{"formula": "AsAu2Ba2BiP2Pt2", "sg": "#99", "xc": "MACE-MPA-0 (machine-learned potential)", "volume [Å³ per atom]": 22.8}
{"formula": "HgV", "sg": "#166", "xc": "AM05", "remark": "not the ground state", "volume [Å³ per atom]": 16.8}
{"formula": "B2C2LiNa", "sg": "#187", "case": "+3% uniaxial strain parallel to [0001]", "xc": "r2SCAN", "volume [Å³ per atom]": 8.8}
{"formula": "Mo2O3", "sg": "R-3c", "xc": "r2SCAN", "volume [Å³ per atom]": 10.5}
{"formula": "CsF6LaZn", "sg": "#149", "xc": "PBEsol", "volume [Å³ per atom]": 21.2}
{"formula": "GePd3", "sg": "#225", "xc": "MS2", "volume [Å³ per atom]": 14.5}
{"formula": "GeRh8", "sg": "#139", "xc": "HSE12", "volume [Å³ per atom]": 13.5}
{"formula": "K2NiF4-type dicalcium germanate", "case": "biaxially strained by +1.5% in the (001) plane", "experiment": "unstrained Ca2GeO4 (Pnma): volume 14.46 Å³/atom (295 K, diffraction)", "xc": "LDA", "volume [Å³ per atom]": 11.6}